First-principles data

Compound & Symmetry & Method & Result & observed \\
\hline
PS2 & P21 & r2SCAN+rVV10 & B/G 1.62; longitudinal wave speed cL 3.38 km/s; transverse elastic wave velocity vt 1.96 km/s; Debye sound velocity vD 2.18 km/s; Debye temperature θD 231 K; κph,min 0.51 W m⁻¹ K⁻¹ & - \\
Sr7Cu44As23 & Fm-3m, No. 225 & r2SCAN & bulk elastic modulus 96 GPa & - \\
Na4ThS4 & C2/m, No. 12 & r2SCAN+rVV10 & volume per atom 26.3 Å3/atom & - \\
SrY2O4 & Fd-3m & HSE06 & calculated bandgap 5.28 eV & SrY2O4 (Pnma): band gap 6.1 eV (vacuum-ultraviolet reflectance) \\
tantalum(IV) oxide & I41/amd, No. 141 & r2SCAN & tantalum 5d occupation number per atom 2.8; normalized first moment of the occupied Ta 5d projected density of states about EF -5.48 eV; oxygen 2p occupation number per atom 4.9; normalized first moment of the occupied O 2p projected density of states about EF -6.18 eV & - \\
ScFe3Ge2 & P63/mmc, No. 194 & r2SCAN & plasma energy 4.05 eV; r.m.s. Fermi speed 3.93 ×10⁵ m/s; electrical resistivity times electron MFP 13.5 ×10⁻¹⁶ Ω m²; minimum plasma frequency 3.80 eV; ħω_p (max) 4.17 eV; resistivity × MFP along the best axis 13.5 ×10⁻¹⁶ Ω m² & - \\
Rb3Ce2ScTe6 & C2/m & r2SCAN+rVV10 & conduction-band effective mass 3° off the bc-plane normal 4.7 mₑ; b-axis electron effective mass 4.8 mₑ; me* (3° from [001]) 6.3 mₑ & - \\
Fe4RhPd & F-43m, No. 216 & r2SCAN & iron 3d occupation number per atom 6.7; normalized first moment of the occupied Fe 3d projected density of states about EF -2.62 eV; rhodium 4d occupation number per atom 8.4; normalized first moment of the occupied Rh 4d projected density of states about EF -2.26 eV; palladium 4d occupation number per atom 9.3; normalized first moment of the occupied Pd 4d projected density of states about EF -3.12 eV & - \\